1. HfSeTe, neutral Vac_Hf defect (next to 3 Se and 3 Te) in a sheet, 27-atom cell: r²SCAN+D3(BJ) (remark: doubtful) WF 5.60 eV
2. Zn₁₂SiGe₅O₂₄ in P1, No. 1: DFT-PBEsol (remark: doubtful) reciprocal of the direction-averaged inverse hole effective mass 3.282 m₀
3. GaIn₃N₄ in P4̄m2, No. 115, neutral Vac_In defect (site 2 of 2), 32-atom cell, from the pure elements: DFT-HSE06 (remark: doubtful: it includes the strain energy of another functional's geometry) defect formation enthalpy ΔH_f 6.45 eV
4. W₂SeTe₃ in Pmc2₁, No. 26, two-dimensional structure, 1 layer: TASK (remark: doubtful) IP 4.48 eV
5. CaPdCuGa in R3m, (11-20) surface, 8.6 Å film: r²SCAN+SOC computed band gap 0.00 eV
6. La₅Si₃O in P6₃/mcm, No. 193, F_O defect, 1 in 4: mBEEF (remark: doubtful: it includes the strain energy of another functional's geometry) ΔE_sub 0.26 eV
7. SnInAgSe₄ in Imma, No. 74: DFT-PBEsol enthalpy of formation -0.36 eV atom⁻¹
8. Zr₂Si in I4/mmm, No. 139: SG4 (remark: doubtful: it includes the strain energy of another functional's geometry) enthalpy of formation -0.79 eV atom⁻¹ [lab value: Zr2Si (tetragonal, I4/mcm): formation enthalpy -208.5 kJ/mol]
9. La2RhPt3Si4 in C222: HSE12 density of states within about 0.4 eV of the Fermi energy 0.366 states/eV per atom
10. Ni₂CoRu in P6̄m2, No. 187: DFT-PBEsol second-order elastic constant C13 153.7 GPa, second-order elastic constant C33 429.7 GPa, second-order elastic constant C44 91.51 GPa, maximum local spin moment 1.779 μ_B, Poisson's ratio (Hill) 0.318
11. In₄SnMnS₈ in R3m, No. 160: PBEsol+DMFT (remark: not the ground state) maximum long-time d-shell magnetic moment in the paramagnetic phase 1.903 μ_B, largest instantaneous d-electron local moment 2.429 μ_B
12. Cu₃Ir in P6₃/mmc, No. 194, neutral Cᵢ defect, 24-atom cell: DFT-PBEsol density of states within about 0.4 eV of the Fermi energy 0.738 states/eV per atom
13. MnP-type PtGe(110) surface, 6.2 Å film: DFT-HSE06 computed band gap 0.00 eV [lab value: bulk PtGe (Pnma): band gap 0 eV (a metal, no gap)]
14. Na₂K₃RbAs₂(112̄0) surface in P3m1, No. 156, 5.3 Å film: DFT-HSE06 IP 2.48 eV
15. CdLiCsSe₂ in I4̄m2, No. 119: DFT-HSE06 cell volume per atom 29.1 Å^3/atom
16. Al₂AsBi(110) surface in I4̄2d, No. 122, 10.6 Å film: DFT-r2SCAN IP 5.01 eV